Formula & Space group & System & Method & Remark & Result & measured \\
\hline
Au₅Cu₄ & - & (001) thin film, about 7 Å thick, with silver in place of the outermost gold & GGA-PBEsol & - & average nearest-neighbour interatomic distance 2.576 Å; thickness t measured between outermost atomic centres 5.557 Å & - \\
LuCu2O4 & I41/a & Cd substituting for Cu, 1 in 8 & r²SCAN & doubtful: the cells may differ in a second way, such as a distortion that only some of them made, so their differences needn't come from the stated change & substitution energy -0.25 eV & - \\
monoclinic Sb₃AsSe₆ & P2₁/m & nanosheet, 1 monolayer & rVV10 & - & cleavage energy Ecl 0.64 J/m² & - \\
AgTeF6 & Fm-3m & neutral F interstitial, 32-atom cell & HSE & - & mean density of states in a window of roughly ±0.4 eV centred on EF 0.318 states/eV per atom & - \\
orthorhombic ErCoSi₂ & Cmcm & - & PBEsol+SOC & - & net magnetic moment μ 0.62 Bohr magnetons per atom & - \\
monoclinic VSnPtSe₆ & Cm & nanosheet, 1 monolayer & LDA & - & maximum local spin moment 1.085 Bohr magnetons & - \\
Ti₂NbC & - & (100) thin film, ~10 Å thick, indexed on the ordered crystal's axes, outermost Ti replaced by Cr & HSE & - & mean density of states in a window of roughly ±0.2 eV centred on EF 0.359 states/eV per atom; spin polarization near the Fermi level -2.84 %; maximum local spin moment 2.451 Bohr magnetons & - \\
Pb6SnSSe6 & Cm & neutral Pb vacancy (site 3 of 6), 42-atom cell, from the pure elements & GGA-PBEsol & - & E_form 1.87 eV & - \\
rhombohedral BaMg₂Ag₂Ga₂ & R3̄m & (101̄1) slab, 11.6 Å thick layer & HSE & doubtful: it includes the strain energy of another functional's geometry & surface energy 0.90 J/m² & - \\
tetragonal In₂Ga₂AlSb₅ & I4̄m2 & - & PET-OMat-S+D3(BJ) (machine-learned potential) & - & elastic tensor component C44 30.61 GPa; ν_VRH 0.290; calculated Vickers hardness (empirical relation) 3.376 GPa; longitudinal sound velocity vl (polycrystalline) 3.765 km/s; vt (polycrystal) 2.046 km/s; elastic Debye temperature θD 215.8 K & - \\
monoclinic Nb₂Sn₃S₆Se₄ & Cm & nanosheet, 1 monolayer & MS2 & doubtful: it includes the strain energy of another functional's geometry & formation energy -0.59 eV/atom & - \\
tetragonal TiAuAl & I4mm & (110) slab, 6.2 Å thick layer & r2SCAN+rVV10 & doubtful: it includes the strain energy of another functional's geometry & surface energy 1.77 J/m² & - \\
tetragonal NiBiO₄ & I4₁md & (100) slab, 10.0 Å thick layer & r²SCAN & - & surface energy 0.75 J/m² & - \\
hexagonal ZrAu₃Al₂ & P6₃/mmc & indium substitutional on gold (In_Au) (11-fold site), on 1 of 18 sublattice sites & r2SCAN-L & - & mean density of states in a window of roughly ±0.4 eV centred on EF 0.414 states/eV per atom & - \\
Nb8Ni & I4/mmm & (100) surface, 9.6 Å film & r2SCAN+rVV10 & - & calculated energy gap 0.00 eV & - \\
tetragonal Pd₄Zn₂SnGe & P4/mmm & neutral missing palladium atom (V_Pd), 32-site supercell, all Δμ = 0 relative to the elemental phases & r2SCAN+D3(BJ) & doubtful: it includes the strain energy of another functional's geometry & E_form 1.18 eV & - \\
tetragonal TiCu₈ & I4/mmm & - & EAM (force field) & - & softest optical mode frequency at q = 0 (negative if unstable) 102.3 cm⁻¹ & - \\
Zr2VN2 & C2/m & (001) surface, 11.0 Å film & MS-PBEl & doubtful: it includes the strain energy of another functional's geometry & surface energy 2.26 J/m² & - \\
orthorhombic Au₃In₂Bi & Cmcm & (010) slab, 3.8 Å thick layer & GAM & doubtful: it includes the strain energy of another functional's geometry & surface energy 0.30 J/m² & - \\
tetragonal Mn₆ZnGeN₂ & P4/mmm & - & GGA-PBEsol & - & mean density of states in a window of roughly ±0.4 eV centred on EF 0.783 states/eV per atom; spin polarization near the Fermi level -14.50 %; maximum local spin moment 1.364 Bohr magnetons & - \\
rhombohedral Ba₂BiTaO₆ & R3̄ & cobalt substitutional on bismuth (Co_Bi), on 1 of 4 sublattice sites & r2SCAN+rVV10 & doubtful: the moment doesn't fit the electron count, so bands are partly filled on this k-mesh & net magnetic moment of the simulation cell (spin only) 3.407 Bohr magnetons; maximum local spin moment 2.770 Bohr magnetons & - \\
HfPtGe & P-62m & - & r2SCAN-L & - & mean density of states in a window of roughly ±0.2 eV centred on EF 0.356 states/eV per atom & - \\
ZrNb5N6 & P-6m2 & O substituting for N (site 1 of 3), 1 in 24 & SevenNet-0 (machine-learned potential) & - & substitution energy -1.37 eV & - \\
TiSiC2 & P-4m2 & (100) surface, 11.1 Å film & r²SCAN & - & valence band maximum below the vacuum level 4.45 eV & - \\
cubic TaAl₇ & Fm3̄m & neutral aluminum-on-tantalum antisite defect (Al_Ta), in the aluminum-rich limit, using a cell of 64 atoms & WC & doubtful: it includes the strain energy of another functional's geometry & E_form -0.44 eV & - \\
tetragonal SrCa₂Al & P4mm & (110) slab, 10.9 Å thick layer & r2SCAN+rVV10 & - & work function Φ 2.80 eV & - \\
monoclinic Rb₄K₂Fe₂O₅ & Cm & - & DSH & - & calculated largest gap near EF 3.416 eV; calculated gap between the highest occupied and lowest unoccupied levels 3.416 eV; maximum local spin moment 3.726 Bohr magnetons & - \\
monoclinic In₂Ga₃P₅ & C2 & neutral interstitial phosphorus (Pᵢ), 30-site supercell, all Δμ = 0 relative to the elemental phases & r²SCAN & - & E_form 3.34 eV & - \\
rhombohedral Cr₂GaN & R3m & (112̄0) slab, 8.5 Å thick layer & GAM & doubtful: it includes the strain energy of another functional's geometry & surface energy 1.32 J/m² & - \\
CdCl2-type CoCl₂ & R3̄m & nanosheet, 1 monolayer & GW (G0W0 from r2SCAN) & - & calculated energy gap 4.78 eV & CoCl2 (R-3m): band gap 3.9 eV (film, 1 layer, scanning tunnelling spectroscopy at low temperature) \\
monoclinic In₂ZrCl₆ & C2/m & (001) slab, 5.7 Å thick layer & GGA-PBEsol & - & average nearest-neighbour interatomic distance 2.584 Å; film thickness (nucleus to nucleus) 2.817 Å; shortest interatomic contact 2.457 Å & - \\
monoclinic Nb₂TeSeS₂ & Pm & - & LDA & doubtful: it includes the strain energy of another functional's geometry & formation energy -0.91 eV/atom & - \\